When trigonal K2S2O6 (P321) is calculated with r²SCAN, the calculated band-gap energy is 6.05 eV.
When cubic AlAcO3 (Pm-3m) is calculated with HSE06, the calculated band-gap energy is 5.58 eV.
We ran HSE06 with spin-orbit coupling on orthorhombic Al2Ba3P4 (Pnma) and found that its calculated band-gap energy is 2.00 eV.
We ran HSE06 on Cu2ZnSiTe2S2 (C2) and found that its calculated band-gap energy is 1.74 eV.
When tetragonal Al2SiTe (I-42d) is calculated with DD-r2SCANH with spin-orbit coupling, the calculated band-gap energy is 1.60 eV.
We ran HSEsol on ZrNbO4F (Cc) and found that its calculated band-gap energy is 4.66 eV.
When Ba17Ca9MnO27 (P3m1) is calculated with PBE0, the calculated band-gap energy is 4.10 eV.
When orthorhombic GaZn2O2N (Cmc2_1) is calculated with HSE06, the calculated band-gap energy is 2.67 eV.
We ran r²SCAN on tetragonal Ga2CoMn (P4/mmm) and found that its calculated band-gap energy is 0.00 eV.
We ran r2SCANh on orthorhombic WMg2O5 (Cmcm) and found that its calculated band-gap energy is 3.72 eV.
When LaAlTeO6 (P312) is calculated with HSE06 with spin-orbit coupling, the calculated band-gap energy is 5.46 eV.
When orthorhombic IrSnSe (Pbca) is calculated with r²SCAN, the calculated band-gap energy is 0.26 eV.
We ran HSE06 on monoclinic ZnPSeS2 (C2/m) and found that its calculated band-gap energy is 2.79 eV.
When rhombohedral Ti8O13 (R-3) is calculated with HSE06 with spin-orbit coupling, the calculated band-gap energy is 0.54 eV.
When Sr3Ga2O6 (I4/mmm) is calculated with an optimally tuned hybrid with spin-orbit coupling, the calculated band-gap energy is 3.80 eV.
We ran HSE06 on tetragonal ordered Ga4Sn0.5Ge0.5Sb2Te (P-42m) and found that its calculated band-gap energy is 0.77 eV.
We ran evGW0 on monoclinic Au2ZnF8 (P2_1/c) and found that its calculated band-gap energy is 6.05 eV.
As measured, Nb2Bi2CaO9 (Cmc21) has a band gap of 3.46 eV (powder, UV-visible absorption edge). When orthorhombic Nb2Bi2CaO9 is calculated with DD-r2SCANH with spin-orbit coupling, the calculated band-gap energy is 4.48 eV.
When Bi4Se3S3 (Pmc21) is calculated with DD-r2SCANH with spin-orbit coupling, the calculated band-gap energy is 1.13 eV.
When monoclinic CdCu2SiSe3S (Cm) is calculated with an optimally tuned hybrid with spin-orbit coupling, the calculated band-gap energy is 1.87 eV.
We ran DD-r2SCANH with spin-orbit coupling on triclinic LiRbS2O7 (P-1) and found that its calculated band-gap energy is 10.56 eV.
We ran r²SCAN on tetragonal CuRh4Sc3 (P4/mmm) and found that its calculated band-gap energy is 0.00 eV.
We ran DD-r2SCANH with spin-orbit coupling on hexagonal GaNaSiO4 (P6_3) and found that its calculated band-gap energy is 8.28 eV.
When tetragonal NbSmSi (P4/nmm) is calculated with r²SCAN (remark: 4f levels left out), the calculated band-gap energy is 0.00 eV.